Simulation summary

Compound & Symmetry & System & Theory & Remark & Atomic volume [Å^3/atom] & measured \\
\hline
Pd6AuLi & P4/mmm & - & HISS+SOC & - & 14.9 & - \\
Nb2ZrTaW4Si4 & Amm2 & - & GGA-PBEsol & - & 15.3 & - \\
AgGaSe2 & Cm & - & GGA-PBEsol & - & 24.9 & AgGaSe2 (I-42d): volume = 24.42 Å³/atom (diffraction) \\
MnFe2Si3 & Cmmm & - & r²SCAN & - & 13.2 & - \\
Ti9O17 & P-1 & -1% isotropic strain within the (010) plane & r²SCAN & - & 10.4 & unstrained Ti9O17 (P-1): volume = 10.45 Å³/atom (diffraction) \\
BaSb & Fm-3m & - & PET-MAD-S 1.6 (machine-learned potential) & - & 44.0 & - \\
Zr2CrAg & P4/mmm & +2% isotropic strain within the (001) plane & GGA-PBEsol & - & 18.0 & - \\
Rb2TlScCl6 & P4/mmm & - & r²SCAN & - & 33.2 & - \\
Ti2VNi3 & R-3m & -2% uniaxial strain parallel to [1-100] & r²SCAN & - & 12.8 & - \\
Ge2SnSiP4 & I-4 & - & PET-OMAD-S (machine-learned potential) & - & 20.5 & - \\
Hf3TaC2N2 & R-3m & - & r²SCAN & - & 11.6 & - \\
fcc Ir & Fm-3m & -3% isotropic strain within the (110) plane & optB88-vdW & - & 14.1 & unstrained Ir (Fm-3m): volume = 14.15 Å³/atom (diffraction) \\
Ti4BC & Imma & 4 GPa & GGA-PBEsol & - & 13.2 & - \\
Nb3Al2 & P4/mbm & - & GGA-PBEsol & - & 16.8 & - \\
Mn6Fe3Co2Ni & Cm & +0.5% biaxial strain in the (001) plane & MEAM (force field) & - & 11.8 & - \\
MgPd2Zn & P4/mmm & P4/mmm order with 33% unlike pairs & r²SCAN & - & 14.8 & - \\
Sr2MnO3 & C2/c & +2% isotropic strain within the (001) plane & GGA-PBEsol & not the ground state & 15.6 & - \\
Li3AuZn & C2/c & - & HSE & - & 15.3 & - \\
Sr10N4SeS3 & P1 & -2% isotropic strain within the (010) plane & HSE03 & - & 24.7 & - \\
Bi4Ge3O12 & I4/mmm & +3% uniaxial strain parallel to [110] & r²SCAN+D3(BJ) & - & 11.9 & unstrained Bi4Ge3O12 (I-43d): volume = 15.34 Å³/atom (diffraction) \\
Co3Fe & Pmmn & - & GGA-PBEsol & - & 10.6 & - \\
Co3RuNi4Si4 & P-1 & +1% isotropic strain within the (100) plane & r²SCAN & - & 11.0 & - \\
SnAu2H8 & P-1 & +1.6% uniaxial strain parallel to [100] & rev-vdW-DF2 & - & 11.5 & - \\
Ca3Ag4In2 & C2/m & - & GGA-PBEsol & - & 23.7 & - \\